Calculations on KSbO3 (R-3) (+6.75% shear strain between [0001] and [11-20]) with r2SCAN meta-GGA yield a mean electron effective mass of 0.45 m_e.

Calculations on tetragonal PbAl2TiO6 (I-42m, #121) with mBJ (remark: doubtful) yield a mean electron effective mass of 1.97 m_e.

With DFT-LDA, we obtain for monoclinic Mo4SeTe7 (Pm, #6) (biaxially strained by -1.5% in the (001) plane) (remark: doubtful) a mean electron effective mass of 0.47 m_e.

With GFN1-xTB (tight binding), we obtain for 27R-SiC (R3m) a mean electron effective mass of 0.58 m_e. In the lab, SiC (alpha, wurtzite, P63mc) shows an electron mass of 0.6 m_e (300 K).

With DFT (PBE), we obtain for monoclinic Zr6SiGeO16 (C2, #5) a mean electron effective mass of 1.60 m_e.

With DFT (PBEsol), we obtain for hexagonal K6ZnS4 (P6_3mc, #186) ([11-20] axis strained by +1.5%, remaining dimensions unchanged) a mean electron effective mass of 0.34 m_e.

With SCAN, we obtain for InGa2N3 (P3m1) (+2.4% uniaxial strain along [1-100]) a mean electron effective mass of 0.09 m_e.

Calculations on Ba2ZrPbO6 (P4/mmm) (on the lattice of Ba2ZrTiO6) with DFT (PBE) yield a mean electron effective mass of 0.24 m_e.

With DFT (PBEsol), we obtain for tetragonal HfZr2TiO8 (I-4, #82) (uniaxial [001] strain of +1%) a mean electron effective mass of 2.80 m_e.

Calculations on Li6AsPO8 (P23) with mBJ yield a mean electron effective mass of 0.88 m_e.

With PBE+D3(BJ), we obtain for monoclinic W4S7Te (Cm, #8) (uniaxial [100] strain of +1.6%) a mean electron effective mass of 0.62 m_e.

With DFT (PBE), we obtain for alpha-Ga2O3 (R-3c) (-0.5% biaxial strain in the (11-20) plane) a mean electron effective mass of 0.21 m_e. As measured, Ga2O3 (alpha (corundum, rhombohedral), R-3c) has an electron mass of 0.316 m_e (film, along c, infrared ellipsometry).

With r2SCAN meta-GGA, we obtain for trigonal NaAgCl2 (P-3m1, #164) a mean electron effective mass of 0.44 m_e.

With DFT-LDA, we obtain for a free-standing 2D crystal of GaTe (gallium telluride) (using the GaSe cell parameters) a mean electron effective mass of 0.26 m_e.

With DFT (PBE), we obtain for Zn2SnGeO6 (R3) a mean electron effective mass of 0.18 m_e.

With DFT-LDA, we obtain for orthorhombic InGaAlP3 (C222_1, #20) (remark: doubtful) a mean electron effective mass of 0.45 m_e.

Calculations on SrMgS2 (P4/mmm) with r2SCAN meta-GGA yield a mean electron effective mass of 0.23 m_e.

Calculations on monoclinic SnSi5 (P2_1/m, #11) (biaxially strained by +2% in the (001) plane) with WC (remark: doubtful: the gap is so narrow that the bands may be inverted) yield a mean electron effective mass of 0.31 m_e.

With DFT (PBE), we obtain for monoclinic Ba4GaTaO8 (C2/m, #12) (uniaxial [100] strain of +1.2%) (remark: doubtful) a mean electron effective mass of 1.45 m_e.

With DFT (PBE), we obtain for thortveitite-type yttrium disilicate (+1.6% biaxial strain in (100), no Poisson relaxation) a mean electron effective mass of 0.51 m_e.

With PBEsol+D3, we obtain for ZnSiO3 (Imm2) (-2% biaxial strain in the (010) plane) a mean electron effective mass of 0.36 m_e.

Calculations on CsCl-type cesium hydride (under +1.5% shear between [110] and [001]) with DFT (PBE) (remark: doubtful) yield a mean electron effective mass of 0.38 m_e.

Calculations on monoclinic Cd5ZnSSe5 (Cm, #8) (uniaxial [010] strain of +1.2%) with r2SCAN meta-GGA yield a mean electron effective mass of 0.11 m_e.

Calculations on monoclinic Ga3Al3As5Sb (Cm, #8) (biaxially strained by +2% in the (001) plane) with RPBE yield a mean electron effective mass of 0.07 m_e.

With r2SCAN meta-GGA, we obtain for rhombohedral Sb4AlP5 (R3m, #160) (remark: doubtful: the gap is so narrow that the bands may be inverted) a mean electron effective mass of 0.44 m_e.

With DFT-LDA, we obtain for zinc-blende aluminum phosphide (F-43m, #216) a mean electron effective mass of 0.32 m_e.

With DFT-LDA, we obtain for α-lead(II) oxide (P4/nmm, #129) (biaxially strained by +0.75% in the (001) plane) a mean electron effective mass of 0.28 m_e.

With DFT (PBE), we obtain for Li2CdSiO4 (C2/m) (+1.2% biaxial strain in the (001) plane) a mean electron effective mass of 0.41 m_e.

With DFT (PBE), we obtain for monoclinic AsAl2BN4 (Pm, #6) (+1.5% biaxial strain in (001), no Poisson relaxation) a mean electron effective mass of 0.93 m_e.

Calculations on rhombohedral PbBi2TiO6 (R3, #146) (+2% biaxial strain in (0001), no Poisson relaxation) with DFT-LDA (remark: doubtful) yield a mean electron effective mass of 0.91 m_e.

Calculations on trigonal B3ScAl2N6 (P31m, #157) with RPBE yield a mean electron effective mass of 0.82 m_e.

With SCAN, we obtain for hexagonal GaBN2 (P-6m2, #187) a mean electron effective mass of 0.60 m_e.